First-principles data

At the r2SCAN, against HSE06's band edges level, Zr on Mo's site in Ba3Mo2O9 (space group R-3c) shows an acceptor ionization energy of 1.55 eV and a deepest defect transition level, from the nearer of the VBM and CBM of 1.55 eV.
According to r2SCAN+rVV10, the (111) facet of Sr₃P₄ (strontium phosphide) (space group Fdd2) has a surface energy per unit area of 0.75 J/m2.
At the r2SCAN+U+rVV10 level, the (1-11) surface of Pb5Zr5O14 (space group P1) shows a surface energy per unit area of 1.03 J/m2.
According to r2SCAN+rVV10, Au₂Ga₂Te₃Se (space group C2) has a cell volume per atom of 28.2 Å3/atom.
According to r2SCAN meta-GGA, the (110) facet of Gd₃AlO₆ (gadolinium aluminum oxide) (space group Cmc2₁) has an ionisation energy of 5.11 eV.
According to r2SCAN meta-GGA, olivine-type Mg2SiS4 (space group Pnma) has a shear modulus G of 33 GPa and an elastic modulus (E) of 85 GPa.
According to r2SCAN meta-GGA, TiNb₃C₄ (titanium niobium carbide) (space group Cmmm) has a degree of elongation of the equilibrium particle shape of 1, a Wulff shape flatness of 1.047, a Wulff-averaged surface energy of 1.61 J/m2, a 5 nm particle formation energy of -0.580 eV/atom and a sphericity of the Wulff shape of 0.81.
According to r2SCAN meta-GGA, Sn(SeO₄)₂ (space group P3̄) has a bulk elastic modulus of 27 GPa.
According to r2SCAN+rVV10, the (102) surface of LaAgSb2 (space group P4/nmm) has a work function of 3.87 eV.
At the r2SCAN meta-GGA level, the (001) surface of Mg5Ag3 (space group I4/mcm) shows a surface energy per unit area of 0.92 J/m2.
At the HSE06 hybrid DFT level, intermetallic Tm₃Au₃Bi₄ (space group I4̄3d) (remark: 4f levels left out) shows a theoretical bandgap energy of 0.64 eV.
According to r2SCAN meta-GGA, strontium hexaaluminate (SrAl₁₂O₁₉) has a calculated density of 4.03 g/cm^3, a decomposition energy ΔEd (compound minus competing phases) of -5 meV per atom and an E_coh per atom of 6.41 eV/atom.
According to RPBE, the (210) surface of CaPtIn (space group Pnma) (remark: on (210), O next to Ca, H to Pt) has a DFT-RPBE H₂O dissociation barrier relative to the adsorbed molecule of 0.31 eV, a H₂O dissociation TS energy (RPBE) of -0.254 eV and a RPBE energy of H₂O fragments coadsorbed on neighboring sites of -0.86 eV.
According to r2SCAN+rVV10, GeAsTe₂ (space group P4/mmm) has a net magnetic moment μ of 0.00 μB per atom.
According to r2SCAN+rVV10, MgPd2Sb (space group Fm-3m) has a cell volume per atom of 16.9 Å3/atom.
At the G₀W₀@r2SCAN level, Zn₂OSe (space group I4̄2d) (start: r²SCAN, carriers: holes) shows a single-shot GW effective mass of holes in the lightest direction of 0.75 m₀, a G0W0 hole effective mass along the heaviest direction of 4.57 m₀, an assured hole DOS mass mdh from single-shot GW of 3.10 m₀, a p-type Fermi surface complexity factor Nv*K* from G0W0 of 2.5 and an assured p-type complexity factor calculated with G0W0 of 2.5.
At the r2SCAN meta-GGA level, intermetallic MgCoGa (space group Imma) shows an E_form of -0.20 eV/atom.
According to HSEsol, RbAg₇Mg₁₆Al₈Te₃₂ (space group I4̄2m) has a cell volume per atom of 32.0 Å3/atom.
According to r2SCAN meta-GGA, intermetallic SrMg₉Ga₃ (space group C2/m) has a cell volume per atom of 22.1 Å3/atom.
At the r2SCAN+rVV10 level, CaCd2ZnTe4 (space group I-4) shows a bulk elastic modulus of 40 GPa.
According to r2SCAN+rVV10, In₄Te₃ (indium telluride) (space group Pnnm) has a calculated density of 6.22 g/cm^3, a decomposition energy ΔEd (compound minus competing phases) of -1 meV per atom and an E_coh per atom of 2.96 eV/atom.
According to r2SCAN meta-GGA, Mg₅CdS₆ (magnesium cadmium sulfide) (space group P31m) has a conduction-band density of states effective mass of 0.29 m₀, a hole density-of-states effective mass of 3.07 m₀, a minimum interband spacing to the next-higher band over near-edge electron states of 1.33 eV, a smallest principal value of the conduction-band effective mass tensor of 0.29 m₀, a maximum directional electron effective mass of 0.29 m₀ and a magnitude of the exchange splitting of the conduction band edge of 0.00 eV.
At the optB86b-vdW level, TbGaI (terbium gallium iodide) (space group P3̄m1) shows a cell volume per atom of 28.6 Å3/atom.
At the r2SCAN meta-GGA level, the (100) surface of Cu2HgSiTe2Se2 (space group P1) shows a surface energy per unit area of 0.29 J/m2.
According to r2SCAN+U, Mn17Fe13O40 (space group P-1) has a bulk elastic modulus of 168 GPa.
At the RPBE level, the (210) surface of MnFeGa (space group Pnma) (slab: large) shows a N adsorption energy (RPBE) of -0.75 eV, an O adsorption energy (RPBE) of -0.43 eV and a DFT-RPBE ΔΔE_ads(N − O) of -0.32 eV.
At the r2SCAN meta-GGA level, the (121) facet of Na₃AgO₂ (sodium silver oxide) (space group Ibam) shows a ΔE_O* (functional used in this run) of 2.10 eV, an OH adsorption energy E_ads from the exchange-correlation functional used in this trial of 0.05 eV and an atomic oxygen adsorption energy minus OH adsorption energy from the attempt's density functional of 2.05 eV.
At the r2SCAN+rVV10 level, Mg₂Al₂S₅ (magnesium aluminum sulfide) (space group P3̄m1) shows a cell volume per atom of 19.9 Å3/atom.
At the r2SCAN+rVV10 level, Na₄SiSe₄ (space group Pnma) shows a cell volume per atom of 25.4 Å3/atom. Experimentally, it has a volume of 25.83 Å³/atom (294 K, diffraction).
At the RPBE level, MnP-type NiSi (111) (space group Pnma) (remark: on (111), next to Ni) shows a DFT-RPBE H₂ dissociation barrier relative to the adsorbed molecule of 0.23 eV and a H₂ dissociation TS energy (RPBE) of -0.12 eV.
According to r2SCAN meta-GGA, C15 MgCu₂ has a net magnetic moment μ of 0.00 μB per atom.
According to r2SCAN+rVV10, against HSE06's band edges, Ni on Ag's site in Ag2HgGeTe3S (space group Cm) has a donor depth below Ec of 0.41 eV, a deepest defect transition level, from the nearer of the VBM and CBM of 0.34 eV, a defect luminescence band maximum of 0.27 eV and a classical carrier capture barrier ΔEb of 0.13 eV.